Calculated properties

- rhombohedral C₂N₃Nb₄Ti (R3̄m): GGA-PBEsol average volume per atom 11 Å³/atom
- ThRu2Ge2 (I4/mmm), -0.8% uniaxial strain along [110]: r²SCAN density of states N(E) averaged over approximately EF ± 0.2 eV 0.446 states/eV per atom, E_strain 0.986 meV atom⁻¹, uniaxial stress (tension positive) -2.113 GPa
- monoclinic H₄N₂SZn (P2₁): PET-OMAD-S (machine-learned potential) shear modulus (VRH average) 17.63 GPa, E_Hill 44.09 GPa, VRH Poisson's ratio 0.250, longitudinal acoustic velocity (polycrystalline average) 4.420 km/s, aggregate shear-wave velocity VS 2.550 km/s, elastic Debye temperature θD 392.4 K
- tetragonal Ba₂BiNbO₆ (I4/m): TPSS CBM effective mass 0.60 m₀
- RhAuBi4 (I422): GGA-PBE density of states N(E) averaged over approximately EF ± 0.2 eV 0.530 states/eV per atom
- orthorhombic As₂B₃Sb (Imm2): revPBE+D3(BJ) computed bandgap 0.9 eV
- orthorhombic Pb₄SSeTe₂ (Pmm2), (010) biaxial strain, ε = -0.8%: mBJ+SOC (remark: doubtful) CBM effective mass 0.08 m₀
- monoclinic ordered NiGe₀.₂₅Si₀.₇₅ (P2₁/m): SevenNet-0 (machine-learned potential) bulk modulus B0 156 GPa
- rock-salt BaS: MACE-MPA-0 (machine-learned potential) (remark: without LO-TO splitting) highest optical phonon frequency at Γ 139 cm^-1 [experimental value: highest zone-centre phonon 150 cm⁻¹ (infrared reflection TO mode)]
- hexagonal La₂Mg₁₇ (P6₃/mmc), (112̄0) biaxial strain, ε = -1%: GGA-PBE average volume per atom 24 Å³/atom [experimental value: unstrained La2Mg17 (P63/mmc): volume 25.05 Å³/atom (diffraction)]
- rock-salt SbSc (Fm3̄m): r²SCAN formation energy per atom -1.1 eV per atom [experimental value: formation enthalpy -224 kJ/mol, or -1.161 eV/atom (298 K, direct synthesis calorimetry)]
- Na2O (P63/mmc): revPBE+D3 (remark: doubtful: it relaxed to a cell whose proportions differ from the given one's by over 8%) average volume per atom 13 Å³/atom [experimental value: Na2O (Fm-3m): volume 14.25 Å³/atom (diffraction)]
- YTaO4 (P-4m2): TPSS computed direct band gap 2.901 eV [experimental value: YTaO4 (C2/c): optical gap 5.0 eV (single crystal, absorption edge from Tauc plots of polarized transmittance)]
- CoCuC2 (Amm2): GGA-PBE lattice parameter a 2.503 Å, lattice parameter b 3.902 Å, c 7.130 Å, ρ 6.988 g/cm3, average distance from each atom to its closest neighbor 1.715 Å, d_min(C–first shell) 1.459 Å
- trigonal CoGe₂ (P3̄m1): WC net spin moment 0.0 μB per atom
- Au2CuSn (Pmm2): MACE-MPA-0 (machine-learned potential) average volume per atom 18 Å³/atom
- HfSnO4 (Cmmm), +1.5% shear strain between [010] and [001]: GW (G0W0 from LDA) computed direct band gap 4.247 eV
- ReNiBi (F-43m): MACE-MPA-0 (machine-learned potential) formation energy per atom 1.0 eV per atom
- cubic ordered W₃Ga₀.₅Al₀.₅ (Pm3̄), +1.2% [110] uniaxial strain: GGA-PBEsol ρ 16.30 g/cm3, average distance from each atom to its closest neighbor 2.549 Å, d_min(Ga–first shell) 2.763 Å, longest center-to-vertex distance in the Ga coordination polyhedron 2.796 Å, mean transverse strain ε_trans -0.344 %
- orthorhombic ordered Si₁.₅Ge₀.₅C (Imm2), (001) biaxial strain, ε = -3%: r²SCAN lattice parameter a 3.142 Å, lattice parameter b 9.813 Å, c 4.913 Å, ρ 3.967 g/cm3, average distance from each atom to its closest neighbor 1.966 Å, d_min(Si–first shell) 1.894 Å
- NdOBr (Cmme), +1.5% uniaxial strain along [100]: PBE0 max. atomic spin moment ms 2.837 μB
- monoclinic ordered Sn₀.₅Si₀.₅O₂ (C2): r²SCAN (remark: doubtful) directionally averaged hole effective mass (harmonic mean) 6.668 m₀
- rhombohedral GaInPSb (R3m): GGA-PBEsol bulk modulus B0 58 GPa
- monoclinic ordered Ge₀.₅Si₀.₅O₂ (P2₁/c), (010) biaxial strain, ε = +2.4%: GGA-PBE longest center-to-vertex distance in the Si coordination polyhedron 1.874 Å, lattice strain perpendicular to the (010) planes -2.228 %